First-principles data

Task: estimate the DFT (PBE) result for cubic SrTiO3 (Pm-3m).
Answer: calculated electronic band gap 1.84 eV
As measured, it has a band gap of 3.26 eV (an indirect gap, at a low temperature, by optical absorption, on a single crystal).